First-principles data

Task: estimate the PBEsol+D3(BJ) result for GaS (Pnnm).
Answer: calculated minimum vertical band gap 2.126 eV
As measured, GaS (P63/mmc) has a smallest direct gap of 2.8 eV (298 K, approximate one-photon absorption edge).

Task: estimate the HSE result for Mg2HgZn3S6 (P3m1).
Answer: calculated minimum vertical band gap 2.103 eV

Task: estimate the DD-r2SCANH+SOC result for SrPb2O2I2 (C2/m) (+2% biaxial strain in the (001) plane).
Answer: calculated minimum vertical band gap 3.827 eV

Task: estimate the r²SCAN result for MgZrN2 (I41/amd) (-1% biaxial strain in the (001) plane).
Answer: calculated minimum vertical band gap 1.026 eV

Q: What does GW (G0W0 from LDA) give for NOF (P212121) (at 3 GPa) (remark: doubtful: the cells may differ in a second way, such as a distortion that only some of them made, so their differences needn't come from the stated change)?
A: The calculated minimum vertical band gap is 4.943 eV.

Q: What does r2SCAN-L give for Ag2GeTe2S (Cmc21)?
A: The calculated minimum vertical band gap is 0.355 eV.

Task: estimate the TASK result for YN (P63/mmc) (+4.5% shear deformation between [1-100] and [11-20]).
Answer: calculated minimum vertical band gap 1.993 eV
In the lab, unstrained YN (Fm-3m) shows a smallest direct gap of 1.45 eV (powder, optical absorption edge).

Q: What does DD-PBE0 give for SbGaO2S (P4mm)?
A: The calculated minimum vertical band gap is 3.196 eV.